Formula, Symmetry, System, Functional, Remark, Result, experiment
ordered Mg0.4Cd0.4Zn0.2Se, Imm2, -, PBEsol, doubtful, "relative permittivity εr (electronic contribution, averaged over directions) 6.278; orientation-averaged phonon thermal conductivity at room temperature 5.081 W/mK; average κL at room temperature (isotopically pure) 5.206 W/mK; isotropically averaged refractive index n(λ → ∞) 2.506", -
FrRb3TeSe, I212121, -, r²SCAN, -, mean atomic volume 50.4 Å³/atom, -
Ag1 Sc1 Sn1, P-6m2, -, vdW-DF3-opt1, -, DOS within ~0.2 eV of EF 0.567 states/eV per atom; average Fermi velocity 4.593 10⁵ m/s, -
Cu1 In1 Sn1, F-43m, -, r²SCAN, -, electron-phonon coupling strength λ 0.415; 300 K electron mean free path 13.52 nm, -
N2 Si1 Zn1, P3m1, -0.75% [11-20] uniaxial strain, r²SCAN, -, "E_strained − E_unstrained 0.569 meV atom⁻¹; σ (uniaxial, tension positive) -2.171 GPa", -
F2 H1 Na3, P-3m1, -, LDA, -, G_Hill 31.26 GPa; E_VRH 76.73 GPa; elastic stiffness c11 87.88 GPa; elastic stiffness c12 24.09 GPa; elastic stiffness c13 28.66 GPa, -
CdGe2I6, C2/m, -, HSE06, -, calculated minimum vertical band gap 2.971 eV, -
Cr1 Li2 O2, P-3m1, -, PBEsol+U, not the ground state, DOS within ~0.2 eV of EF 0.091 states/eV per atom; spin polarization ratio near the Fermi energy 2.12 %; maximum local spin moment 2.942 μ_B, -
Nb1 Si4 W1, P4/nmm, -, PBEsol, -, elastic stiffness c33 475.5 GPa; elastic stiffness c44 206.0 GPa; Poisson's ratio (Hill) 0.181; polycrystalline P-wave velocity 7.454 km s⁻¹; aggregate shear-wave velocity VS 4.654 km s⁻¹; θD^el 635.1 K, -
Ag1 Bi1 Cu2, Pmmn, -, PBEsol, -, minimum optical phonon frequency ω_min at the Γ point (imaginary modes negative) 56.76 cm^-1, -
Ca2 Co1 La4 Ni3, Cm, -, PBEsol, -, polycrystalline P-wave velocity 3.248 km s⁻¹; aggregate shear-wave velocity VS 1.571 km s⁻¹; θD^el 179.4 K, -
Cr1 Fe3 Ir3 V1, P-6m2, -, MACE-MPA-0 (machine-learned potential), -, G_Hill 106.7 GPa; E_VRH 267.9 GPa; elastic stiffness c11 385.8 GPa; elastic stiffness c12 127.9 GPa; elastic stiffness c13 75.40 GPa; elastic stiffness c33 328.0 GPa, -
ordered Hg0.2Zn0.8S0.2Se0.8, R3m, "+1% (10-10) biaxial strain, out-of-plane dimension fixed", HSE06, -, minimum optical phonon frequency ω_min at the Γ point (imaginary modes negative) 26.98 cm^-1, -
O8 P2 Sr1 Ta1, C2/m, "(001) biaxial strain, ε = -1%", r²SCAN, -, minimum optical phonon frequency ω_min at the Γ point (imaginary modes negative) 29.06 cm^-1, -
Au1 Ba2 Fe1 N1, P4/mmm, -, SevenNet-0 (machine-learned potential), -, incompressibility 32 GPa, -
ordered Cd0.5Hg0.25Zn0.25Se, P-4m2, -, GAM, -, mean atomic volume 30.1 Å³/atom, -
Cs1 Na1 Se1, P-6m2, -, vdW-DF-cx, -, mean atomic volume 35.5 Å³/atom, Cs1 Na1 Se1 (P4/nmm): volume = 33.56 Å³/atom (diffraction)
MgHg2Te3, Cmc21, -, PBEsol, -, heat of formation -0.36 eV atom⁻¹, -
In1 Pd2 Ti1, P4/mmm, -, TM, doubtful: it includes the strain energy of another functional's geometry, heat of formation -0.58 eV atom⁻¹, -
hexagonal perovskite Ba5Ta4O15, -, "(0001) biaxial strain, ε = +1%", PBEsol, -, mean atomic volume 14.3 Å³/atom, unstrained Ba5Ta4O15 (P-3m1): volume = 14.23 Å³/atom (diffraction)
Al1 As2 B1, P-4m2, -, MS2, -, mean atomic volume 18.0 Å³/atom, -
B1 In4 P1 Sb4, R3m, -, r²SCAN, -, mean atomic volume 29.9 Å³/atom, -
HfZr2N, Immm, -, PET-MAD-S 1.6 (machine-learned potential), -, G_Hill 50.75 GPa; E_VRH 131.9 GPa; Poisson's ratio (Hill) 0.299; polycrystalline P-wave velocity 4.546 km s⁻¹; aggregate shear-wave velocity VS 2.433 km s⁻¹; θD^el 307.8 K, -
Hf1 K2 Se3 Sn1 Te1, Pm, -, PBEsol, -, incompressibility 33 GPa, -
In2 S1 Se2, Cm, -, PBEsol+D3(BJ), -, effective mass of electrons 0.11 m0, -
Cl6 Pd1 S2, P-1, -, HSE06+D3, -, mean atomic volume 26.8 Å³/atom, -
orthorhombic HgO, -, "(001) biaxial strain, ε = +1%", r2SCAN+D3(BJ), without LO-TO splitting, highest optical phonon frequency at Γ 596 cm^-1, -
Ir5 Ru1, Cmmm, "(001) biaxial strain, ε = +1%", PBEsol, without LO-TO splitting, highest optical phonon frequency at Γ 217 cm^-1, -
Bi1 Ge1 Se1 Te2, C2, "(001) biaxial strain, ε = +1%", r2SCAN+D3(BJ), -, calculated band gap 0.46 eV, -
Cl1 H2 Lu1, R-3m, -, HSE06+D3(BJ), -, calculated minimum vertical band gap 2.691 eV; harmonic mean of the directional hole effective masses 0.223 m0; G_Hill 30.90 GPa; E_VRH 76.31 GPa; elastic stiffness c11 162.1 GPa; elastic stiffness c12 39.23 GPa, -
In1 La1 Ni4, F-43m, -, MACE-MPA-0 (machine-learned potential), -, mean atomic volume 15.6 Å³/atom, -
Br2 La1, R3m, "(0001) biaxial strain, ε = +2.4%", HSE06+D3(BJ), -, minimum optical phonon frequency ω_min at the Γ point (imaginary modes negative) -105.1 cm^-1, -